Computed values

InAlPSb (space group P21/m), -1% biaxial strain in the (001) plane by PBEsol → average volume per atom 21.8 Å³ per atom
Ba3Ge2Zn2 (space group Immm) by HSE06 (remark: without LO-TO splitting) → highest Γ-point phonon frequency 174 cm^-1
lead titanium oxide (PbTiO3) (space group Amm2) by PET-MAD-S 1.6+D3(BJ) (machine-learned potential) → average volume per atom 12.4 Å³ per atom [measured: PbTiO3 (P4mm): volume = 12.68 Å³/atom (298 K, diffraction)]
Hf2Mo3Nb (space group R-3m) by PBEsol → single-crystal elastic constant C33 294.4 GPa, single-crystal elastic constant C44 62.40 GPa, Poisson's ratio (Hill) 0.342, longitudinal wave velocity of the polycrystalline aggregate 5.030 km/s, polycrystalline transverse sound velocity 2.466 km/s, Debye temperature from elastic wave velocities 314.9 K
FeMn (space group Pmma) by r2SCAN (remark: doubtful) → heat of formation 0.54 eV per atom
defect chalcopyrite cadmium aluminum selenide (space group I-4) by PBEsol → average volume per atom 25.3 Å³ per atom [measured: volume = 25.20 Å³/atom (diffraction)]
MoSe3Sn2Te3 (space group P3m1) by HSE06 → calculated bandgap 0.00 eV
NiTaTi2 (space group P4/mmm) by MACE-MPA-0 (machine-learned potential) (remark: doubtful: it relaxed to a cell whose proportions differ from the given one's by over 8%) → bulk elastic modulus 153 GPa
As4Ca3Hg2 (space group C2/m) by WC → calculated bandgap 0.00 eV
Au3Y4Zn (space group P4/mmm), (001) biaxial strain, ε∥ = -3%, ε⊥ = 0 by r2SCAN → density of states within about 0.2 eV of the Fermi energy 0.561 states/eV per atom, E(ε) − E(0) 27.07 meV atom⁻¹, mean biaxial stress (tension positive) -6.732 GPa
ordered Si1.5Sn0.5C (space group P3m1), P = 12 GPa by optB88-vdW → density of states within about 0.4 eV of the Fermi energy 0.129 states/eV per atom
FeIr4 (space group C2/m) by PBEsol → density of states within about 0.4 eV of the Fermi energy 0.964 states/eV per atom, modulus of rigidity (Hill average) 196.7 GPa, Young's modulus (Voigt–Reuss–Hill average) 491.7 GPa, largest single-site spin moment (m_max) 2.384 μB, Poisson's ratio (Hill) 0.250, longitudinal wave velocity of the polycrystalline aggregate 5.395 km/s
Al2Cu3Hf2Rh (space group P3m1) by HSE06 → heat of formation -0.53 eV per atom
Ir5Ni2Pt3 (space group Cm), ordering with Cm symmetry, 50% of pairs unlike by r2SCAN → crystal density 19.90 g/cc, ⟨dNN⟩ 2.606 Å, unit-cell edge length a 21.76 Å, cell parameter along the b axis 2.718 Å, c lattice constant 4.706 Å, lattice angle β of the conventional cell 93.99 degrees
Cr3Ir (space group Pm-3n), (001)-plane biaxial strain: +3% by PET-OMat-S (machine-learned potential) → E(ε) − E(0) 29.16 meV atom⁻¹, mean biaxial stress (tension positive) 11.53 GPa
CoPt7 (space group I4/mmm) by r2SCAN (remark: not the ground state) → magnetic moment 0.00 μB per atom